[optB86b-vdW] Pt8Ge in I4/mmm: near-Fermi-level density of states (DOS, window half-width ≈ 0.2 eV) = 1.066 states/eV per atom
[optB88-vdW] CrFe3Te4 in P-43m: magnetic moment = 0.83 μB per atom
[r2SCAN] orthorhombic KAgO2 in Pmmm: atomic volume = 15.7 Å3/atom
[r2SCAN] Au2Ag3 in Immm: longest Ag bond length in the first coordination shell = 2.920 Å
[PBEsol] rhombohedral Cd2InTaO6 in R3: directionally averaged hole effective mass (harmonic mean) = 3.100 m₀
[HSE06] tetragonal TiNbCd8 in P4/m, on the lattice of TiNbAu8: near-Fermi-level density of states (DOS, window half-width ≈ 0.2 eV) = 0.311 states/eV per atom, electron spin polarization in an energy window around EF = -13.59 %, max. atomic spin moment ms = 1.636 μB
[LDA] tetragonal Ti5Co3 in P4/mmm, at 12 GPa (remark: doubtful: the result may owe much to the strain of another method's geometry): max. atomic spin moment ms = 0.000 μB
[DD-RSH-CAM] orthorhombic N2O (dinitrogen oxide) in Pnma, at 2 GPa: calculated Eg = 10.66 eV
[MACE-MPA-0 (machine-learned potential)] trigonal Sc9Al3O2 in P-3m1, -3.6% uniaxial strain along [11-20]: atomic volume = 18.1 Å3/atom
[PBEsol] orthorhombic CoIn2 in Fddd, -0.75% uniaxial strain along [001]: atomic volume = 17.6 Å3/atom [measured: unstrained CoIn2 (Fddd): volume 18.46 Å³/atom (diffraction)]
[LDA] hexagonal SnGe in P6_3mc: near-Fermi-level density of states (DOS, window half-width ≈ 0.2 eV) = 0.028 states/eV per atom, GH = 37.32 GPa, isotropic Young's modulus in the Voigt–Reuss–Hill (VRH) scheme = 91.70 GPa, ΔE (vs. P21 phase) = -73.89 meV atom⁻¹, Voigt-Reuss-Hill Poisson ratio ν_VRH = 0.228, Vickers hardness predicted by an empirical model = 5.636 GPa
[HSE06] orthorhombic BaPdSb2 in Cmcm: calculated Eg = 0.00 eV
[HSE06] cubic Ru7Co in Fm-3m: formation energy from the elements = 0.30 eV atom⁻¹
[rev-vdW-DF2] As2S3 in Pnma: atomic volume = 21.4 Å3/atom [measured: As2S3 (P21/c): volume 23.38 Å³/atom (diffraction)]
[LDA] cubic Cu3CaTe4 in P-43m: formation energy from the elements = -0.16 eV atom⁻¹
[PBEsol] rhombohedral Ga4AsBi3 in R3m: formation energy from the elements = 0.01 eV atom⁻¹